{"formula": "Ba2SrMn2O8", "sg": "R-3m", "xc": "DFT (PBEsol)", "volume [Å³/atom]": 14.7}
{"formula": "HfSnO4", "sg": "Cmmm", "xc": "HSE06 hybrid DFT", "volume [Å³/atom]": 12.2}
{"formula": "ScInSnAl", "sg": "Pmmm", "xc": "TM", "volume [Å³/atom]": 20.7}
{"formula": "magnesium zirconate (MgZrO3)", "sg": "#161", "xc": "PET-OMAD-S (machine-learned potential)", "volume [Å³/atom]": 11.4}
{"formula": "nickel diphosphide (NiP2)", "sg": "#14", "observed": "NiP2 (C2/c): volume = 14.59 Å³/atom (diffraction)", "xc": "DFT-LDA", "volume [Å³/atom]": 13.4}
{"formula": "fluorite-type radium fluoride", "observed": "volume = 21.52 Å³/atom (diffraction)", "xc": "r2SCAN meta-GGA", "volume [Å³/atom]": 21.8}
{"formula": "ScZr2Al", "sg": "#123", "xc": "SevenNet-l3i5 (machine-learned potential)", "volume [Å³/atom]": 21.2}
{"formula": "MgCdZnMoO6", "sg": "#146", "xc": "r2SCAN meta-GGA", "volume [Å³/atom]": 11.2}
{"formula": "cubic tetranickel nitride", "case": "+2.4% biaxial strain in the (001) plane", "xc": "DFT (PBEsol)", "volume [Å³/atom]": 10.2}
{"formula": "PtAg3", "sg": "#221", "xc": "PET-OMAD-S (machine-learned potential)", "volume [Å³/atom]": 16.1}
{"formula": "HfNbO4", "sg": "#119", "case": "at 16 GPa", "xc": "SCAN", "volume [Å³/atom]": 12.1}
{"formula": "TiV2Ru", "sg": "#216", "xc": "HISS", "volume [Å³/atom]": 13.5}
{"formula": "NaBiHf2O6", "sg": "R3", "xc": "MACE-MPA-0 (machine-learned potential)", "volume [Å³/atom]": 13.8}
{"formula": "TaNi2Si2", "sg": "#139", "xc": "PET-OMAD-S (machine-learned potential)", "volume [Å³/atom]": 12.6}
{"formula": "LiFeI4", "sg": "I-4", "xc": "r2SCAN meta-GGA", "remark": "not the ground state", "volume [Å³/atom]": 40.4}
{"formula": "Mg2ClI3", "sg": "#6", "xc": "PET-OMAD-S+D3(BJ) (machine-learned potential)", "volume [Å³/atom]": 28.9}
{"formula": "Ti2SnAsTe2", "sg": "#115", "xc": "HSE06+D3(BJ)", "volume [Å³/atom]": 19.6}
{"formula": "cobalt monogermanide (CoGe)", "sg": "#62", "xc": "r2SCAN meta-GGA", "volume [Å³/atom]": 12.8}
{"formula": "AlBN2", "sg": "#115", "case": "-0.75% biaxial strain in the (110) plane", "xc": "DFT (PBEsol)", "volume [Å³/atom]": 8.0}
{"formula": "SrRuZnH6", "sg": "#160", "xc": "r2SCAN+D3(BJ)+SOC", "volume [Å³/atom]": 10.6}
{"formula": "CaAgBi", "sg": "P63mc", "xc": "WC", "volume [Å³/atom]": 25.9}
{"formula": "MnPt3O6", "sg": "#65", "xc": "r2SCAN meta-GGA", "remark": "not the ground state", "volume [Å³/atom]": 11.4}
{"formula": "orthorhombic silicon diselenide", "case": "at 0.5 GPa", "observed": "SiSe2 (Ibam) at ambient pressure: volume = 28.25 Å³/atom (diffraction)", "xc": "r2SCAN+D3(BJ)", "volume [Å³/atom]": 27.0}
{"formula": "Hg4STe2Se", "sg": "Cm", "xc": "DFT (PBEsol)", "volume [Å³/atom]": 30.7}